Computed values

Cs₆OTe₂ (space group No. 225)
functional: r²SCAN
volume: 43.1 A^3/atom

Be3ZnSe4 (space group P-43m), at 10 GPa
functional: vdW-DF3-opt1
lowest zone-center optical phonon frequency (negative if imaginary): 92.18 cm-1

Zn₃CuCa₂ (space group No. 166)
functional: PET-MAD-S 1.6 (machine-learned potential)
stiffness matrix element C44: 25.91 GPa
Hill-averaged Poisson ratio: 0.296
longitudinal sound speed in the polycrystalline material: 4.262 km s⁻¹
transverse elastic wave velocity in the polycrystal: 2.295 km s⁻¹
θD from elastic constants: 285.7 K

CaCdCu4O6 (space group Pmm2), +3% biaxial strain in the (100) plane
functional: PBEsol+D3(BJ)
DOS near EF (about ±0.4 eV): 0.303 states/eV per atom

Cd₂InTlF₄Cl₂ (space group No. 107)
functional: LDA
relative permittivity εr (electronic contribution, averaged over directions): 3.793
isotropically averaged refractive index n(λ → ∞): 1.948

CaZnBr2 (space group R-3m), on the lattice of CaHgBr2
functional: r²SCAN
lowest zone-center optical phonon frequency (negative if imaginary): 19.79 cm-1
relative permittivity εr (electronic contribution, averaged over directions): 3.485
isotropically averaged refractive index n(λ → ∞): 1.867
refractive index difference ne − no: -0.101

Co₂MgSrSi₂ (space group No. 164)
functional: HSE06
DOS near EF (about ±0.2 eV): 0.352 states/eV per atom
spin polarization near the Fermi level: 1.72 %
maximum local spin moment: 1.895 μ_B

ordered Ge₀.₂₅Si₀.₇₅ (space group No. 166)
functional: PBEsol
remark: without LO-TO splitting
top zone-centre optical mode: 491 cm-1
measured: Ge0.25Si0.75 (diamond-type random alloy, Fd-3m): highest zone-centre phonon = 502 cm⁻¹ (film, 300 K, Raman scattering)

HfTa₃C₄ (space group No. 47)
functional: PBEsol
θD from elastic constants: 587.7 K

Zn₂AuRu (space group No. 123)
functional: PBEsol
bulk modulus B0: 182 GPa

CaGa3Al (space group I4mm)
functional: r2SCAN+D4
DOS near EF (about ±0.2 eV): 0.171 states/eV per atom

Zn₃Cd₄Te₇ (space group No. 160)
functional: PBEsol
bulk modulus B0: 44 GPa